DFT results

CuSn4 (Ccce) (+1% biaxial strain in the (001) plane) was studied in DFT-LDA, where its energy relative to the unstrained cell equals 1.860 meV/atom and its mean in-plane stress, positive in tension equals 1.303 GPa. CN4Ti5 (R-3m, #166) (+2% (0001) biaxial strain) was studied in DFT (PBEsol), where its volume equals 9.7 Å³ per atom. A two-dimensional structure of MoS3SeW was studied in DFT (PBEsol), where its formation energy equals -0.86 eV per atom. Within MACE-MPA-0 (machine-learned potential), GeSi3 (R3m, #160) (+2.4% (0001) biaxial strain) is found to have a volume of 21.9 Å³ per atom. A two-dimensional structure of SSeSn was studied in PBE+rVV10L, where its electron affinity equals 5.28 eV. S2Se2TaW (P-6m2, #187) (under uniaxial strain of +0.8% in the [11-20] direction) was studied in DFT-LDA, where its density of states within about 0.2 eV of the Fermi level equals 0.449 states/eV per atom. AlO3Y (I4/mcm, #140) was studied in DFT (PBEsol) (remark: doubtful: it includes the strain energy of another functional's geometry), where its energy relative to the Pm-3m structure equals -83.73 meV/atom. Within DFT (PBE), BaS3Ti (R3m, #160) is found to have a volume of 23.0 Å³ per atom. In experiments on BaS3Ti (P63/mmc), the volume is 22.92 Å³/atom (diffraction). Rb2ZrWCl6 (P-3m1) (on the lattice of Cs2ZrWCl6) was studied in DFT (PBE), where its computed smallest direct gap equals 0.489 eV. Al6HfV6 (P6/mmm, #191) was studied in DFT (PBE), where its volume equals 15.8 Å³ per atom. S3SeSn2 (Pm, #6) (+3% (100) biaxial strain) was studied in DFT-LDA (remark: doubtful), where its mean electron effective mass equals 0.30 electron masses. A two-dimensional structure of Hf2S4Se3TeTi2 (-1.5% uniaxial strain along the shortest lattice vector) was studied in PET-OMAD-S (machine-learned potential), where its energy relative to the unstrained cell equals 1.579 meV/atom and its uniaxial stress, positive in tension equals -0.932 N/m. K2Zn6O7 (P42/mnm) (-2.4% biaxial strain in the (001) plane, other dimensions held) was studied in DFT (PBEsol), where its energy relative to the unstrained cell equals 11.33 meV/atom and its mean in-plane stress, positive in tension equals -5.793 GPa. ZrSiC2 (P3m1) was studied in DFT (PBEsol) (remark: without LO-TO splitting), where its highest zone-center phonon frequency equals 844 cm⁻¹. Al3As2Sb (P3m1, #156) was studied in SevenNet-0 (machine-learned potential), where its bulk modulus equals 59 GPa. AgAlSeTe (Cc, #9) was studied in DFT (PBE), where its computed band gap equals 1.01 eV. Within DFT (PBEsol), N2OTi2 (Cmcm, #63) (at a pressure of 4 GPa) is found to have a density of 3.585 g/cm³, a mean distance to the nearest neighbour of 1.860 Å and a mean distance from the Ti site to its 4 nearest neighbours of 1.931 Å. Within DFT (PBEsol), KCr3O8 (C2/m) (+2% uniaxial strain along [001]) is found to have a largest spin moment on one atom of 2.399 μB, an energy relative to the unstrained cell of 0.425 meV/atom and a uniaxial stress, positive in tension of 0.676 GPa. tetragonal BaO3Ti (-1.5% (100) biaxial strain) was studied in rigid-ion Morse (force field) (remark: doubtful), where its energy relative to the unstrained cell equals 3.938 meV/atom and its mean in-plane stress, positive in tension equals -3.368 GPa. Within DFT-LDA, MnZn3SeTe3 (Amm2) is found to have a mean electron effective mass of 1.07 electron masses. HfNbC2 (Fd-3m) was studied in DFT-LDA, where its volume equals 11.5 Å³ per atom. CaLa2Cu2O6 (I4/mmm) was studied in DFT (PBE), where its computed band gap equals 0.00 eV. Within DFT (PBEsol), BaHfZn2 (P4/mmm, #123) (under uniaxial strain of -2% in the [110] direction) is found to have a density of states within about 0.2 eV of the Fermi level of 0.605 states/eV per atom, a mean Fermi velocity of 4.172 10⁵ m/s, an energy relative to the unstrained cell of 2.368 meV/atom and a uniaxial stress, positive in tension of -1.749 GPa. Within rev-vdW-DF2, C8Ge7Si (P3m1, #156) (+0.8% (0001) biaxial strain) is found to have a computed band gap of 0.00 eV. Ga4As3Sb (Amm2) was studied in PBE+D3, where its volume equals 25.0 Å³ per atom. Within DFT (PBE), GdVO4 (I41/amd) (remark: doubtful) is found to have a hole mass (harmonic mean over directions) of 4.973 m_e. LiAuO (Fddd) was studied in DFT (PBE), where its density equals 9.147 g/cm³, its mean distance to the nearest neighbour equals 2.010 Å, its lattice constant a equals 7.573 Å, its lattice constant b equals 8.597 Å, its lattice constant c equals 9.811 Å and its mean distance from the O site to its 6 nearest neighbours equals 2.185 Å. Ge2NbO8Sc (I-4, #82) (under uniaxial strain of +2% in the [001] direction) was studied in DFT (PBEsol) (remark: doubtful), where its mean electron effective mass equals 1.76 electron masses. PtSi2Ti (P2_1/m, #11) was studied in WC, where its volume equals 15.5 Å³ per atom. Within DFT-LDA, LiSi2N3 (Cmc21) (+1.12% shear strain between [100] and [001]) is found to have a lowest optical phonon at the zone centre (negative if imaginary) of 256.1 cm⁻¹, a mean electronic relative permittivity of 4.298 and a long-wavelength refractive index (mean over directions) of 2.073. SiTe2Ti (Pmm2, #25) (at a pressure of 1.5 GPa) was studied in DFT (PBE), where its density of states at the Fermi level equals 0.517 states/eV per atom. Ca2O6SnZr (I4/m, #87) was studied in mBJ, where its mean electron effective mass equals 0.60 electron masses.